- ordered Al0.5In0.5As (space group #164), at 1 GPa: optB88-vdW DOS within ~0.2 eV of E_F 0.455 states/eV per atom
- rock-salt CrN (space group #225): DFT (LDA) (remark: not the ground state; doubtful) bulk modulus B 327 GPa [measured: bulk modulus = 257 GPa (powder, 300 K, synchrotron X-ray diffraction in a large-volume press)]
- ordered AgIn0.5Ga0.5Te2 (space group #82): DFT-PBEsol modulus of rigidity (Hill average) 16.17 GPa, VRH-averaged elastic modulus E 43.50 GPa, c11 60.62 GPa, c12 39.98 GPa, c13 40.14 GPa
- HfSiO4 (space group #115): DFT-r2SCAN calculated smallest direct gap 3.079 eV
- CoPdOS (space group #160), +2.4% uniaxial strain along [0001]: DFT-PBE atomic volume 13.3 Å^3/atom
- Ag4SrAs2 (space group #166): DFT-PBE atomic volume 21.4 Å^3/atom
- Ru2NbZrSi2 (space group #6), at 8 GPa: DFT-PBEsol calculated band gap 0.00 eV
- BePbSSe (space group #187): rev-vdW-DF2 crystal density 5.519 g/cm^3, ⟨d_NN⟩ 2.349 Å, lattice parameter along the a axis 3.742 Å, lattice parameter c 16.24 Å, average Be-site bond length (4 nearest neighbors) 2.233 Å
- Cu2CsI3 (space group #63): WC atomic volume 33.3 Å^3/atom [measured: volume = 34.94 Å³/atom (diffraction)]
- ReMoS3Se, isolated sheet, +0.75% uniaxial strain along a shortest lattice vector: DFT-r2SCAN (remark: doubtful) workfunction 4.72 eV
- Al2In4NSb5 (space group #156): DFT-PBEsol crystal density 5.365 g/cm^3, ⟨d_NN⟩ 2.560 Å, lattice parameter along the a axis 4.355 Å, lattice parameter c 21.41 Å, average first-shell bond length around the Al site 2.499 Å
- ZrHf2Y (space group #187), at 1.5 GPa: LAK atomic volume 25.5 Å^3/atom
- perovskite MgGeO3 (space group #62), +1.5% uniaxial strain along [001]: DFT-PBEsol lattice parameter along the a axis 5.126 Å, b-axis lattice constant 7.226 Å, lattice parameter c 5.037 Å, crystal density 5.160 g/cm^3, ⟨d_NN⟩ 1.929 Å, shortest Ge–neighbor distance in the first coordination shell 1.889 Å [measured: unstrained MgGeO3 (ilmenite, R-3): density = 4.97 g/cm³]
- ordered RuGe0.75Sn0.25 (space group #146), +2.4% biaxial strain in the (0001) plane: DFT-PBEsol atomic volume 15.3 Å^3/atom
- InBPAs (space group #160): PBE+D3(BJ) calculated smallest direct gap 0.208 eV
- epsilon-TiH2 (space group I4/mmm), +1% biaxial strain in the (110) plane: revPBE DOS within ~0.2 eV of E_F 0.536 states/eV per atom, average v_F 1.893 10⁵ m/s, strain energy 0.208 meV/atom, average in-plane normal stress (+ tensile, − compressive) 0.107 GPa
- HfSnSi2O8 (space group I-4m2), -1.5% uniaxial strain along [001]: MACE-MPA-0 (machine-learned potential) strain energy 2.787 meV/atom, σ_uniaxial (tensile > 0) -5.452 GPa
- BaF2 (space group Fm-3m), on the lattice of SrF2: HSE06@PBE calculated band gap 9.48 eV [measured: unstrained BaF2 (phase not stated): band gap = 10.75 eV (4.2 K, direct, from n = 1, 2 exciton series extrapolation, exciton series in ε2)]
- WMoO6, sheet: DFT (LDA) (remark: doubtful) ionization potential 8.48 eV
- ordered Hf0.8Zr0.2N (space group #87), -0.8% biaxial strain in the (001) plane: DFT-PBEsol atomic volume 11.3 Å^3/atom
- CoFe (space group P-3m1): DFT-PBEsol (remark: doubtful) lattice parameter along the a axis 2.445 Å, lattice parameter c 15.70 Å, crystal density 9.380 g/cm^3, ⟨d_NN⟩ 2.396 Å [measured: CoFe (phase not stated): density = 8.3 g/cm³ (Permendur, nominal 50% Co)]
- ordered MgS0.2Te0.8 (space group #160): SevenNet-l3i5 (machine-learned potential) modulus of rigidity (Hill average) 13.23 GPa, VRH-averaged elastic modulus E 35.05 GPa, c11 56.59 GPa, c12 26.26 GPa, c13 19.99 GPa, c33 54.18 GPa
- GeZrO4 (space group Cmmm): DFT-PBEsol formation energy -2.56 eV/atom
- GeSi2N4 (space group #11), -2% biaxial strain in the (001) plane: DFT-PBE strain energy 11.93 meV/atom, average in-plane normal stress (+ tensile, − compressive) -8.566 GPa